{"formula": "Au2ScMg", "sg": "Fm-3m", "xc": "DFT (r2SCAN)", "unit cell dimension a [Å]": 6.648}
{"formula": "Ni8Y3Ca", "sg": "Cm", "case": "Co_Ni (site 3 of 4), 1-in-24 replacement", "xc": "DFT (r2SCAN)", "unit cell dimension a [Å]": 8.698, "lattice parameter b [Å]": 5.055, "unit cell dimension c [Å]": 8.738, "average distance from the impurity site to the 6 nearest atoms [Å]": 2.499, "ΔV/V (per-atom volumes) [%]": 0.360}
{"formula": "hexagonal SnTi3", "case": "Na_Sn, 1-in-6 replacement", "xc": "DFT (r2SCAN)", "unit cell dimension a [Å]": 5.912, "unit cell dimension c [Å]": 4.750, "average distance from the impurity site to the 12 nearest atoms [Å]": 2.990, "ΔV/V (per-atom volumes) [%]": 0.790}
{"formula": "Sn3Ge7Si2", "sg": "P3m1", "case": "Al_Sn (next to 1 Ge and 3 Sn), 1-in-9 replacement", "xc": "DFT (r2SCAN)", "unit cell dimension a [Å]": 4.087, "unit cell dimension c [Å]": 20.62, "average distance from the impurity site to the 4 nearest atoms [Å]": 2.562, "ΔV/V (per-atom volumes) [%]": -1.436}
{"formula": "spinel zinc gallate", "case": "Ir_Zn, 1-in-4 replacement", "xc": "DFT (r2SCAN)", "unit cell dimension a [Å]": 8.396, "average distance from the impurity site to the 4 nearest atoms [Å]": 2.097, "ΔV/V (per-atom volumes) [%]": 2.478}
{"formula": "Zr3Ti2TaN6", "sg": "C2/m", "case": "P substituting for N (site 2 of 2), 1 in 18", "xc": "DFT (r2SCAN)", "unit cell dimension a [Å]": 5.500, "lattice parameter b [Å]": 9.524, "unit cell dimension c [Å]": 5.487, "average distance from the impurity site to the 6 nearest atoms [Å]": 2.401, "ΔV/V (per-atom volumes) [%]": 3.101}
{"formula": "Ba2SrNBi", "sg": "P2/m", "case": "S substituting for Bi, 1 in 6", "xc": "DFT (PBEsol)", "unit cell dimension a [Å]": 5.142, "lattice parameter b [Å]": 5.624, "unit cell dimension c [Å]": 5.332, "ΔV/V (per-atom volumes) [%]": -0.965}
{"formula": "Zn2HgS3", "sg": "R3m", "case": "Cu_Zn (site 1 of 2), 1-in-8 replacement", "xc": "DFT (r2SCAN)", "unit cell dimension a [Å]": 3.882, "unit cell dimension c [Å]": 29.38, "average distance from the impurity site to the 4 nearest atoms [Å]": 2.306, "ΔV/V (per-atom volumes) [%]": -1.162}
{"formula": "AgSrSi", "sg": "I-4m2", "xc": "DFT (r2SCAN)", "unit cell dimension a [Å]": 4.458, "unit cell dimension c [Å]": 15.17}
{"formula": "Ga6Pd4Ca", "sg": "P-6m2", "xc": "DFT (r2SCAN)", "unit cell dimension a [Å]": 7.367, "unit cell dimension c [Å]": 3.980}
{"formula": "Ti3TaGa2C2", "sg": "P3m1", "xc": "DFT (r2SCAN)", "unit cell dimension a [Å]": 3.071, "unit cell dimension c [Å]": 13.44, "calculated density [g/cm3]": 7.386, "mean distance to the closest neighbouring atom [Å]": 2.290, "minimum nearest-neighbour distance [Å]": 2.103}
{"formula": "GaInCa2N2", "sg": "P4mm", "case": "Y_Ca (site 1 of 2), 1-in-8 replacement", "xc": "DFT (r2SCAN)", "unit cell dimension a [Å]": 3.613, "unit cell dimension c [Å]": 7.769, "average distance from the impurity site to the 5 nearest atoms [Å]": 2.434, "ΔV/V (per-atom volumes) [%]": -0.764}
{"formula": "Mo3RbS3", "sg": "P6_3/m", "case": "Cs_Rb, 1-in-4 replacement", "xc": "DFT (r2SCAN)", "unit cell dimension a [Å]": 9.190, "unit cell dimension c [Å]": 4.426, "average distance from the impurity site to the 12 nearest atoms [Å]": 3.673, "ΔV/V (per-atom volumes) [%]": 2.062}
{"formula": "MnHfO4", "sg": "P2/c", "case": "F_O (next to 2 Hf and 1 Mn), 1-in-16 replacement", "xc": "DFT (r2SCAN)", "remark": "not the ground state", "unit cell dimension a [Å]": 4.773, "lattice parameter b [Å]": 5.262, "unit cell dimension c [Å]": 5.014, "average distance from the impurity site to the 3 nearest atoms [Å]": 2.138, "ΔV/V (per-atom volumes) [%]": 2.052}
{"formula": "Cu2Yb", "sg": "P6_3/mmc", "case": "Mn_Cu (site 1 of 2), 1-in-24 replacement", "xc": "DFT (r2SCAN)", "unit cell dimension a [Å]": 5.200, "unit cell dimension c [Å]": 8.414, "average distance from the impurity site to the 6 nearest atoms [Å]": 2.593, "ΔV/V (per-atom volumes) [%]": 0.921}
{"formula": "Sc6Se5S", "sg": "C2/m", "xc": "DFT (r2SCAN)", "unit cell dimension a [Å]": 6.659, "lattice parameter b [Å]": 11.54, "unit cell dimension c [Å]": 6.645, "calculated density [g/cm3]": 4.802, "mean distance to the closest neighbouring atom [Å]": 2.575, "interaxial angle β in the conventional cell [degrees]": 109.3}
{"formula": "Pt3CaSi", "sg": "I4mm", "xc": "DFT (r2SCAN)", "unit cell dimension a [Å]": 4.051, "unit cell dimension c [Å]": 10.84, "calculated density [g/cm3]": 12.21, "mean distance to the closest neighbouring atom [Å]": 2.447, "minimum nearest-neighbour distance [Å]": 2.249}
{"formula": "CuCaO2", "sg": "P4/mmm", "case": "W_Ca, dopant: W, 12.5%", "xc": "DFT (r2SCAN)", "unit cell dimension a [Å]": 3.861, "unit cell dimension c [Å]": 3.101, "average distance from the impurity site to the 8 nearest atoms [Å]": 2.154, "ΔV/V (per-atom volumes) [%]": -0.566}
{"formula": "Ag3Cs3P2", "sg": "R-3m", "case": "Mg_Ag, 1-in-12 replacement", "xc": "DFT (r2SCAN)", "unit cell dimension a [Å]": 6.395, "unit cell dimension c [Å]": 21.83, "average distance from the impurity site to the 2 nearest atoms [Å]": 2.452, "ΔV/V (per-atom volumes) [%]": 0.114}
{"formula": "titanium dioxide", "case": "(001) thin film, thickness t ≈ 7 Å", "xc": "DFT (PBEsol)", "unit cell dimension a [Å]": 6.497, "lattice parameter b [Å]": 6.497, "mean distance to the closest neighbouring atom [Å]": 1.866, "distance between the outermost atomic planes [Å]": 5.904}
{"formula": "AlZnAu2La", "sg": "F222", "xc": "DFT (r2SCAN)", "unit cell dimension a [Å]": 6.085, "calculated density [g/cm3]": 9.895, "mean distance to the closest neighbouring atom [Å]": 2.740, "avg. distance from Al to its 4 NNs [Å]": 2.589}
{"formula": "PdPt", "sg": "P-6m2", "xc": "DFT (r2SCAN)", "unit cell dimension a [Å]": 2.732, "unit cell dimension c [Å]": 4.691}
{"formula": "monoclinic HfO2", "sg": "P21/c", "experimental value": "a = 5.116, b = 5.172, c = 5.295 Å (on the paper's own axes)", "xc": "DFT (PBEsol)", "unit cell dimension a [Å]": 5.078, "lattice parameter b [Å]": 5.157, "unit cell dimension c [Å]": 5.246, "interaxial angle β in the conventional cell [degrees]": 99.65}
{"formula": "MoNbZrN3", "sg": "P-3m1", "case": "Sn_Mo, 1-in-8 replacement", "xc": "DFT (r2SCAN)", "unit cell dimension a [Å]": 3.017, "unit cell dimension c [Å]": 16.77, "average distance from the impurity site to the 6 nearest atoms [Å]": 2.354, "ΔV/V (per-atom volumes) [%]": 1.491}